{"formula": "LaRu2AsP", "sg": "I4mm", "xc": "SevenNet-0 (machine-learned potential)", "volume [Å³/atom]": 18.7}
{"formula": "ordered MgSn0.5Ge0.5O3", "sg": "C2/m", "xc": "r²SCAN", "static dielectric constant": 18.2}
{"formula": "CaBi", "sg": "P6_3/mmc", "xc": "HSE06", "volume [Å³/atom]": 34.9}
{"formula": "GaAlSe2", "sg": "P-6m2", "xc": "HSE06+D3", "remark": "without LO-TO splitting", "highest zone-center phonon frequency [cm-1]": 466}
{"formula": "KSnH", "sg": "P2_1/m", "xc": "rSCAN", "remark": "doubtful: it includes the strain energy of another functional's geometry", "formation energy [eV/atom]": -0.26}
{"formula": "ordered W0.8Mo0.2", "sg": "C2/m", "xc": "SOGGA", "volume [Å³/atom]": 15.6}
{"formula": "MgYScPt2", "sg": "I-4m2", "xc": "SevenNet-0 (machine-learned potential)", "volume [Å³/atom]": 21.3}
{"formula": "Ta2Si", "sg": "I4/mcm", "case": "+1.2% biaxial strain in the (110) plane", "xc": "PET-OMAD-S (machine-learned potential)", "volume [Å³/atom]": 16.1}
{"formula": "WC-type ZrTe", "case": "under uniaxial strain of +0.75% in the [11-20] direction", "xc": "CHGNet 0.3.0 (machine-learned potential)", "remark": "doubtful: it relaxed to a cell whose proportions differ from the given one's by over 8%", "volume [Å³/atom]": 24.4, "expt.": "unstrained ZrTe (P-6m2): volume = 23.68 Å³/atom (diffraction)"}
{"formula": "NaInGeO4", "sg": "I-4", "xc": "MACE-MPA-0 (machine-learned potential)", "shear modulus (Hill average) [GPa]": 19.76, "Young's modulus (Hill average) [GPa]": 52.14, "elastic constant C11 [GPa]": 79.77, "elastic constant C12 [GPa]": 32.39, "elastic constant C13 [GPa]": 39.34, "elastic constant C33 [GPa]": 55.57}
{"formula": "LaRuAsO", "sg": "P4/nmm", "xc": "OFR2", "density of states within about 0.2 eV of the Fermi level [states/eV per atom]": 0.258}
{"formula": "W2MoAl", "sg": "P42/mmc", "xc": "EAM (force field)", "bulk modulus [GPa]": 271}
{"formula": "HfPtNiCu", "sg": "F-43m", "xc": "PET-OMat-S (machine-learned potential)", "remark": "without LO-TO splitting", "highest zone-center phonon frequency [cm-1]": 172}
{"formula": "SiO2", "sg": "Pnma", "xc": "PBEsol", "remark": "without LO-TO splitting", "highest zone-center phonon frequency [cm-1]": 989, "expt.": "SiO2 (P42/mnm): highest zone-centre phonon = 966.2 cm⁻¹ (Raman)"}
{"formula": "ordered SrAl1.5Ga0.5S2Se2", "sg": "Pm", "xc": "r²SCAN", "density [g/cm³]": 3.585, "mean distance to the nearest neighbour [Å]": 2.433, "lattice constant a [Å]": 6.110, "lattice constant b [Å]": 10.86, "lattice constant c [Å]": 6.179, "β of the conventional cell [°]": 119.5}
{"formula": "Ba2MgInZn2Ga4", "sg": "C222", "case": "-1% biaxial strain in the (001) plane", "xc": "PBEsol", "lowest optical phonon at the zone centre (negative if imaginary) [cm⁻¹]": 53.45}
{"formula": "ordered MnHgSe0.5Te1.5", "sg": "P3m1", "xc": "PBEsol", "remark": "not the ground state", "formation energy [eV/atom]": -0.01}
{"formula": "Ca2SeF2", "sg": "I4/mmm", "xc": "r2SCAN+D3(BJ)", "highest zone-centre vibration of the computed cell [cm⁻¹]": 406.6}
{"formula": "CdHg5Se2Te4", "sg": "Cm", "xc": "r²SCAN", "computed band gap [eV]": 0.00}
{"formula": "BaBeAsH", "sg": "P3m1", "xc": "r²SCAN", "lattice constant a [Å]": 4.128, "lattice constant c [Å]": 5.019, "density [g/cm³]": 4.982, "mean distance to the nearest neighbour [Å]": 1.955, "mean distance from As to its 3 nearest neighbours [Å]": 2.423}
{"formula": "Ta3Mn", "sg": "P4/mmm", "xc": "r²SCAN", "density [g/cm³]": 15.36, "mean distance to the nearest neighbour [Å]": 2.717, "lattice constant a [Å]": 3.125, "lattice constant c [Å]": 6.618, "mean distance from the Mn site to its 14 nearest neighbours [Å]": 2.892}
{"formula": "LaAgO", "sg": "P4/nmm", "xc": "PBEsol", "volume [Å³/atom]": 20.6}
{"formula": "ordered Cd0.75Zn0.25Se0.25Te0.75", "sg": "R3m", "case": "-2.25% (10-10) biaxial strain", "xc": "LDA", "computed smallest direct gap [eV]": 0.179}
{"formula": "YGaO3", "sg": "R3c", "xc": "PBEsol", "volume [Å³/atom]": 11.2}